DFT results

[DFT (r2SCAN)] strontium nickel platinum boride SrNiPt₃B (space group P6/mmm): theoretical electronic band gap = 0.00 eV
[hybrid DFT (HSE06)] calcium yttrium tantalum oxide Ca₂YTaO₆ (space group P2₁/c): theoretical electronic band gap = 5.72 eV
[DD-r2SCANH with spin-orbit coupling] potassium thorium chloride K₂ThCl₆ (space group P3̄): theoretical electronic band gap = 7.93 eV
[hybrid DFT (HSE06)] barium indium selenide Ba₂In₆Se₁₁ (space group P1): theoretical electronic band gap = 1.96 eV
[DFT (PBE)] lithium lanthanum telluride LiLaTe₂ (space group Fm3̄m): theoretical electronic band gap = 0.59 eV
[hybrid DFT (HSE06)] tetragonal caesium bifluoride: theoretical electronic band gap = 8.62 eV
[DD-r2SCANH] B₂Be₅F₁₆ (space group P4̄): theoretical electronic band gap = 16.29 eV
[HSE06+D3] magnesium thorium nitride MgThN₂ (space group P3m1): theoretical electronic band gap = 3.18 eV
[DFT (r2SCAN)] strontium gallium silicide Sr₂GaSi₃ (space group P6/mmm): theoretical electronic band gap = 0.00 eV
[DFT (PBE)] Rb2CaFeH6 (space group Fm-3m): theoretical electronic band gap = 0.77 eV
[DFT (PBE)] C₂N₃Th₃ (space group Cm): theoretical electronic band gap = 0.00 eV
[hybrid DFT (HSE06)] LuOI (space group P4/nmm): theoretical electronic band gap = 4.20 eV
[hybrid DFT (HSE06)] rubidium lanthanum oxide RbLaO₂ (space group R3̄m): theoretical electronic band gap = 4.83 eV
[hybrid DFT (HSE06)] (PH3I2)(PI2Cl) (space group P1): theoretical electronic band gap = 2.65 eV
[hybrid DFT (HSE06)] MgO₆Pb₂Te (space group C2/m): theoretical electronic band gap = 4.02 eV
[r2SCAN+U] silver nickel titanium oxide Ag₂Ni₂TiO₅ (space group Pm): theoretical electronic band gap = 1.04 eV
[r2SCANh] yttrium copper telluride YCuTe₂ (space group P3m1): theoretical electronic band gap = 1.32 eV; vs expt.: YCuTe2 (low-temperature trigonal, P-3m1): band gap = 0.6 eV (ceramic)
[DFT (PBE)] potassium monoxide (K₂O) (space group P4₂/mnm): theoretical electronic band gap = 0.60 eV
[DFT (r2SCAN)] KNaSiF6 (space group F-43m): theoretical electronic band gap = 8.36 eV
[hybrid DFT (HSE06)] potassium ozonide (KO₃) (space group Imm2): theoretical electronic band gap = 3.35 eV
[hybrid DFT (HSE06)] yttrium bismuth oxide Y₄Bi₂O₉ (space group C2/m): theoretical electronic band gap = 3.99 eV
[hybrid DFT (HSE06)] B₄O₈Ti (space group I4₁/a): theoretical electronic band gap = 5.87 eV
[DFT (r2SCAN)] rubidium chromium chloride RbCrCl₃ (space group C2/c): theoretical electronic band gap = 1.17 eV
[hybrid DFT (HSE06)] lutetium mercury fluoride LuHgF₃ (space group Pm3̄m): theoretical electronic band gap = 3.89 eV
[DFT (r2SCAN)] Yb-Mg-In compound YbMgIn (space group P6̄2m): theoretical electronic band gap = 0.00 eV
[hybrid DFT (HSE06)] sodium indium chloride Na₃InCl₆ (space group Cmcm): theoretical electronic band gap = 4.96 eV
[hybrid DFT (HSE06)] lithium silver sulfide Li₇Ag₅S₆ (space group C2): theoretical electronic band gap = 2.25 eV
[DFT (r2SCAN)] nickel zirconium sulfide Ni₂Zr₃S₆ (space group R3): theoretical electronic band gap = 0.20 eV
[DFT (r2SCAN)] RbCuWS4 (space group I-4): theoretical electronic band gap = 1.72 eV
[hybrid DFT (HSE06)] beta-zirconium nitride chloride: theoretical electronic band gap = 2.74 eV; vs expt.: band gap = 2.5 eV
[hybrid DFT (HSE06)] BIN₂Sr₂ (space group P6̄m2): theoretical electronic band gap = 3.63 eV
[TASK] silver tungsten oxide Ag₄WO₄ (space group F4̄3m): theoretical electronic band gap = 3.57 eV